We ran HISS on monoclinic sodium hexafluoroscandate and found that its calculated Eg (direct) is 10.40 eV.

When the (001) surface plane of KRb₄I₅ [I4/mmm] (18.1 Å thick film) is calculated with LDA, the calculated Eg (direct) is 3.554 eV.

We ran HSE on the (112̄0) surface plane of Zn₂CdS₂Te [P3m1] (10.2 Å thick film) and found that its calculated Eg (direct) is 2.207 eV.

We ran LDA on the (112̄0) surface plane of cesium hexafluoroplatinate(IV) (Cs₂PtF₆) [P3̄m1] (9.3 Å thick film) and found that its calculated Eg (direct) is 1.795 eV.

When the (110) surface plane of HgBeS₂ [I4̄2d] (5.8 Å thick film) is calculated with PBEsol+D3(BJ), the calculated Eg (direct) is 2.295 eV.

We ran HSEsol on the (100) surface plane of AlGa₂Sb₃ [Cmc2₁] (6.5 Å thick film) and found that its calculated Eg (direct) is 1.577 eV.

When the (100) surface plane of Pb₅Se₂Te₃ [I4/mmm] (8.9 Å thick film) is calculated with HSE, the calculated Eg (direct) is 1.368 eV.

We ran HSE on the (100) surface plane of Cd₂MgS₂Se [Imm2] (4.1 Å thick film) and found that its calculated Eg (direct) is 3.323 eV.

We ran r²SCAN on the (100) surface plane of TiIn₂O₃ [Pnma] (17.9 Å thick film) and found that its calculated Eg (direct) is 1.352 eV.

We ran HSE on the (100) surface of Cd3Zn2Se2Te3 [Imm2] (8.7 Å film) and found that its calculated Eg (direct) is 2.115 eV.

When PtSnTiS₆ [Cm] is calculated with r2SCAN+rVV10, the calculated Eg (direct) is 1.128 eV.

When a sheet of PtSSe [C2/m] (4 layers) is calculated with HSE12, the calculated Eg (direct) is 1.606 eV.

We ran LDA on K₆O₂Se [P3̄1m] and found that its calculated Eg (direct) is 0.825 eV.

We ran HSE on the (110) surface plane of thallium hexafluorogermanate (Tl₂GeF₆) [Fm3̄m] (12.0 Å thick film) and found that its calculated Eg (direct) is 6.023 eV.

When the (001) surface plane of HgRbBr₃ [C2/m] (20.4 Å thick film) is calculated with r²SCAN, the calculated Eg (direct) is 2.734 eV.

We ran HISS on Ag2Se [Pnma] and found that its calculated Eg (direct) is 0.443 eV. In the lab, Ag2Se (P212121) shows a band gap of 0.2 eV (polycrystal).

We ran GGA-PBEsol on the (0001) surface of BiF3 [P-3c1] (10.7 Å film) and found that its calculated Eg (direct) is 4.795 eV.

We ran HISS on Al₃AsSb₂ [I4̄m2] and found that its calculated Eg (direct) is 1.897 eV and its direction-averaged hole mass mh (harmonic mean) is 0.235 m_e.

We ran HSE on the (100) surface plane of CuBaPS₄ [I4̄] (16.9 Å thick film) and found that its calculated Eg (direct) is 3.324 eV.

When the (100) surface plane of Zn₂MgSSe₂ [I4̄m2] (4.0 Å thick film) is calculated with HSE03, the calculated Eg (direct) is 3.428 eV.

When the (112̄0) surface plane of BiAuSr [P6₃mc] (4.8 Å thick film) is calculated with HSE, the calculated Eg (direct) is 1.099 eV.

We ran N12-SX on the (010) surface plane of La₂LiO₃H [Immm] (3.7 Å thick film) and found that its calculated Eg (direct) is 4.240 eV.

When the (010) surface plane of K₂BC₃N₃ [Fdd2] (6.6 Å thick film) is calculated with r²SCAN, the calculated Eg (direct) is 2.774 eV.

We ran HSE on the (11-20) surface of BaThSb2 [R-3m] (9.2 Å film) and found that its calculated Eg (direct) is 0.947 eV.

When a sheet of Zr₂HfS₃Te₃ [P1] (number of layers: 3) is calculated with HSE06+D3(BJ) (remark: doubtful), the calculated Eg (direct) is 0.474 eV.

We ran HSE12 on the (0001) surface of CaAu3Zn3 [P63/m] (4.2 Å film) (remark: doubtful) and found that its calculated Eg (direct) is 0.578 eV.

When a sheet of GaSBr [Pmn2₁] (number of layers: 2) is calculated with SCAN, the calculated Eg (direct) is 2.701 eV.

We ran HISS+SOC on the (112̄0) surface plane of Ba₄SiGe [R3̄m] (13.9 Å thick film) and found that its calculated Eg (direct) is 0.240 eV.

We ran r2SCAN+SOC on Cs2GeF2Cl4 [I4/mmm] and found that its calculated Eg (direct) is 3.835 eV.

When the (100) surface plane of Ga₅PAs₄ [I4̄m2] (7.9 Å thick film) is calculated with GGA-PBEsol, the calculated Eg (direct) is 1.188 eV. When bulk Ga5PAs4 (alloy, F-43m) is measured, the band gap is 1.62 eV (300 K).

When the (010) surface plane of cotunnite hafnium oxide [Pnma] (9.9 Å thick film) is calculated with HSE, the calculated Eg (direct) is 5.549 eV. When bulk HfO2 (phase not stated) is measured, the smallest direct gap is 5.9 eV.

When a sheet of Hf₅S₅Se₃Te₂ [Cm] (number of layers: 2) is calculated with rVV10 (remark: doubtful: the gap is so narrow that the bands may be crossed or inverted), the calculated Eg (direct) is 0.166 eV.